Simulation summary

| Compound | Symmetry | Case | expt. | Functional | Remark | Result |
|---|---|---|---|---|---|---|
| SrFe2F6 | P-31m | - | - | r2SCAN+rVV10 | - | DOS within ~0.2 eV of E<sub>F</sub> 0.824 states/eV per atom; spin polarisation in the vicinity of the Fermi level -100 %; maximum atom-resolved spin moment 3.611 Bohr magnetons |
| chalcopyrite AgInSe2 | I-42d | - | - | LDA | - | lowest zone-center optical phonon frequency (negative if imaginary) 19.00 cm^-1 |
| IrPt intermetallic | P4/nmm | - | - | TM | - | atomic volume 14.6 Å³/atom |
| KNbO3 | P4mm | -1.5% uniaxial strain along [001] | unstrained KNbO3 (orthorhombic perovskite, Amm2): highest zone-centre phonon 600 cm⁻¹ (ceramic, 300 K, Raman) | HSE06 | without LO-TO splitting | ω<sub>max</sub>(Γ) 635 cm^-1 |